Task: estimate the LAK result for PbZrNSb (P3m1).
Answer: density of states within about 0.2 eV of the Fermi energy 0.402 states/eV per atom and average electron speed at the Fermi level 8.557 10⁵ m/s

Task: estimate the GGA-PBEsol result for hetaerolite (ZnMn₂O₄) (+2.4% axial strain along [001] at fixed cross-section) (remark: not the ground state).
Answer: max. atomic spin moment ms 3.620 μ_B, E_strained − E_unstrained 2.794 meV/atom and uniaxial stress σ (positive in tension) 3.786 GPa

Task: estimate the HSE result for GeBi₄Te₇ (P3̄m1) (-0.5% [0001] uniaxial strain).
Answer: theoretical Eg 0.7 eV
In experiments on unstrained GeBi4Te7 (P-3m1), the band gap is 0.22 eV (0 K, intrinsic conductivity against temperature).

Task: estimate the HSE06@PBE result for ordered In₀.₅Ga₀.₅P (P3m1) (+3% [112̄0] uniaxial strain).
Answer: theoretical Eg 1.2 eV
As measured, In0.5Ga0.5P (phase not stated) has a band gap of 1.83 eV (p-type layer in tandem cell).

Task: estimate the SevenNet-l3i5+D3(BJ) (machine-learned potential) result for InAlO₃ (Cm).
Answer: incompressibility 113 GPa

Q: What does optB88-vdW give for ordered HfS₁.₅Te₀.₅ (P3m1)?
A: The atomic volume is 25 Å3/atom.

Task: estimate the GGA-PBEsol result for NbW2CN2 (P3m1).
Answer: unit cell dimension a 2.901 Å, c lattice constant 8.552 Å, density 13.34 g/cm³ and average nearest-neighbour interatomic distance 2.173 Å

Q: What does DFT-LDA give for SnSiO4 (P21/c) (+1% uniaxial strain along [100])?
A: The average electron effective mass is 0.30 m_0.

Q: What does PET-OMat-S (machine-learned potential) give for Zr₂NbCN₂ (P3̄m1)?
A: The single-crystal elastic constant C44 is 175.8 GPa, the Poisson's ratio (Hill) is 0.249, the longitudinal acoustic velocity (polycrystalline average) is 7.843 km s⁻¹, the isotropic aggregate VS is 4.535 km s⁻¹ and the Debye temperature derived from elastic moduli is 654.0 K.

Task: estimate the LDA+U result for CoBi₂GeO₆ (R3) (biaxially strained by -0.75% in the (0001) plane).
Answer: theoretical Eg 0.0 eV

Task: estimate the PET-OMat-S (machine-learned potential) result for Dy2IrNi (Fm-3m) (+1% uniaxial strain along [001]).
Answer: atomic volume 20 Å3/atom

Task: estimate the GGA-PBEsol result for Ti₂MoIr (Fm3̄m) (constrained to the Ti₂MoAl lattice).
Answer: density of states within about 0.2 eV of the Fermi energy 0.838 states/eV per atom and average electron speed at the Fermi level 3.809 10⁵ m/s

Task: estimate the TPSS result for BaSrZr₂O₆ (P4/mmm).
Answer: atomic volume 15 Å3/atom

Task: estimate the DFT-LDA result for In₆P₅As (C222) (biaxially strained by -1.6% in the (001) plane) (remark: doubtful: the gap is so narrow that the bands may be crossed or inverted).
Answer: theoretical Eg 0.1 eV

Q: What does rev-vdW-DF2 give for ordered InTe₀.₅Se₀.₅ (P3m1)?
A: The atomic volume is 33 Å3/atom.

Task: estimate the PET-MAD-S 1.6 (machine-learned potential) result for NbMo₃N₄ (P6̄m2).
Answer: lowest zone-centre optic mode frequency (negative when imaginary) 115.0 1/cm

Q: What does r²SCAN give for a sheet of WSeTe (-0.5% uniaxial strain along a shortest lattice vector)?
A: The E_vac − E_CBM is 3.6 eV.

Q: What does HSE give for ScBiFe₂O₆ (R3) (remark: not the ground state)?
A: The max. atomic spin moment ms is 3.977 μ_B.

Q: What does GGA-PBEsol give for YSc₂InN₄ (I4̄m2)?
A: The Debye temperature derived from elastic moduli is 659.8 K.

Q: What does PET-MAD-S 1.6 (machine-learned potential) give for HfZr₂V₂N₅ (R3̄m) (biaxially strained by +4.5% in the (112̄0) plane)?
A: The E_strained − E_unstrained is 56.45 meV/atom and the average of the two in-plane principal stresses (tension taken as positive) is 18.04 GPa.

Q: What does r²SCAN+D3(BJ) give for Cu₂InAlS₄ (P3̄m1)?
A: The atomic volume is 20 Å3/atom.

Task: estimate the GGA-PBEsol result for cubic SrTiO3 (Pm-3m) (on the lattice of SrNbO3).
Answer: average nearest-neighbour interatomic distance 2.175 Å and average Ti-site bond length (6 nearest neighbors) 2.009 Å

Q: What does GGA-PBEsol give for RhCo₇ (C2/m)?
A: The magnetization M is 1.5 Bohr magnetons per atom.

Task: estimate the PET-OMAD-S (machine-learned potential) result for Zr₂CN (P4/mmm) (constrained to the Nb₂CN lattice) (remark: without LO-TO splitting).
Answer: top zone-centre optical mode 669 1/cm

Q: What does PET-OMat-S (machine-learned potential) give for LuFe₂B₂C (I4/mmm) (remark: without LO-TO splitting)?
A: The top zone-centre optical mode is 1282 1/cm.

Task: estimate the GGA-PBE result for Pb₂MnZnO₄ (P4/mmm) (remark: not the ground state).
Answer: density 7.922 g/cm³, average nearest-neighbour interatomic distance 2.096 Å, unit cell dimension a 3.889 Å, c lattice constant 8.299 Å and average Zn-site bond length (2 nearest neighbors) 1.852 Å

Task: estimate the RPBE result for L10 FePd.
Answer: atomic volume 14 Å3/atom

Task: estimate the TPSS result for tetragonal PbTiO₃ (-3.6% biaxial strain in (001), no Poisson relaxation).
Answer: E_strained − E_unstrained 47.25 meV/atom and average of the two in-plane principal stresses (tension taken as positive) -17.65 GPa

Task: estimate the r²SCAN result for Al₂GaPAs₂ (Immm) (under an applied pressure of 2 GPa).
Answer: density of states within about 0.2 eV of the Fermi energy 0.354 states/eV per atom

Q: What does GGA-PBEsol give for β-FeB (Pnma) (no spin)?
A: The density of states within about 0.2 eV of the Fermi energy is 1.297 states/eV per atom and the energy relative to the ferromagnetically initialized state is 99.17 meV per Fe atom.

Task: estimate the optB88-vdW result for TiSiO₄ (P2) (remark: doubtful).
Answer: orientationally averaged effective hole mass (harmonic average) 2.748 m_0

Q: What does GGA-PBE give for AgCrSeTe (R3m)?
A: The density of states within about 0.2 eV of the Fermi energy is 0.437 states/eV per atom, the average electron speed at the Fermi level is 3.664 10⁵ m/s, the spin polarization around the Fermi energy is 97.59 % and the max. atomic spin moment ms is 2.869 μ_B.